Computed values

In₃PAsSb (P3m1, no. 156), (112̄0)-oriented surface, 6.5 Å film
functional: DFT-PBE
calculated minimum direct band gap: 0.600 eV

yttrium aluminum nitride YAl₂N₃ (P2₁/m, no. 11), (100)-oriented surface, 11.1 Å film
functional: HSE06@PBE
calculated minimum direct band gap: 0.754 eV

cubic Na₃SbSe₄ (I4̄3m, no. 217), (001)-oriented surface, 11.1 Å film
functional: revPBE+D3(BJ)
calculated minimum direct band gap: 1.267 eV

Ge5STe4 (Cm), (010) surface, 4.1 Å film
functional: DFT (LDA)
remark: doubtful
calculated minimum direct band gap: 0.550 eV

SnSSe (Imma), (110) surface, 5.3 Å film
functional: HSE06@PBE
calculated minimum direct band gap: 1.892 eV

ordered GeS₀.₅Se₀.₅ (P2₁/m, no. 11), 2D form, 3 layers
functional: HSE06@PBE
calculated minimum direct band gap: 1.593 eV
expt.: bulk GeS0.5Se0.5 (alloy, Pnma): smallest direct gap 1.38 eV (polarised absorption and photoreflectance)

WSSe (R3m, no. 160), 2D form, 4 layers
functional: MS2
remark: doubtful: the gap is so narrow that the bands may be crossed or inverted
calculated minimum direct band gap: 0.175 eV
expt.: WSSe (alloy, P63/mmc): optical gap 1.77 eV (1 layer, micro-photoluminescence peak)

Si (Ia-3), (001) surface, 13.3 Å film, hydrogen-capped
functional: DFT-HSE06
calculated minimum direct band gap: 0.534 eV
expt.: bulk Si (BC8, Ia-3): band gap 0.03 eV (direct)

β-GaS (P63/mmc), sheet, 1 layer
functional: r2SCAN+D3(BJ)
calculated minimum direct band gap: 3.272 eV
expt.: bulk GaS (P63/mmc): smallest direct gap 2.83 eV (single crystal, 298 K, E0 reflection peak at zone centre, possibly excitonic, same for both polarizations)

H2CdO2 (P-3m1), sheet, 2 layers
functional: GLLB-SC
calculated minimum direct band gap: 4.514 eV

ferroelectric NaNO₂, (110)-oriented surface, 6.1 Å film
functional: DFT-r2SCAN
calculated minimum direct band gap: 3.116 eV
expt.: bulk NaNO2 (Imm2): optical gap 3.14 eV (293.15 K, optical absorption edge)

ordered HgS₀.₅Se₀.₅ (P3m1, no. 156), (112̄0)-oriented surface, 6.4 Å film
functional: DFT-PBEsol
calculated minimum direct band gap: 1.212 eV

2H-MoTe₂, 2D form, 2 layers
functional: DFT-PBE
calculated minimum direct band gap: 1.054 eV
expt.: bulk MoTe2 (P63/mmc): smallest direct gap 1.06 eV (spectroscopic ellipsometry)

SnTiSrBaO₆ (I4̄, no. 82), (100)-oriented surface, 11.3 Å film
functional: DFT-PBEsol
calculated minimum direct band gap: 2.600 eV

ordered In₀.₅Al₀.₅Sb (R3m, no. 160), (112̄0)-oriented surface, 9.1 Å film
functional: DFT-PBE
calculated minimum direct band gap: 1.005 eV

ordered In₀.₅Ga₀.₅S₀.₅Se₀.₅ (P3m1, no. 156), 2D form, 1 layer
functional: HSE06@PBE
calculated minimum direct band gap: 2.169 eV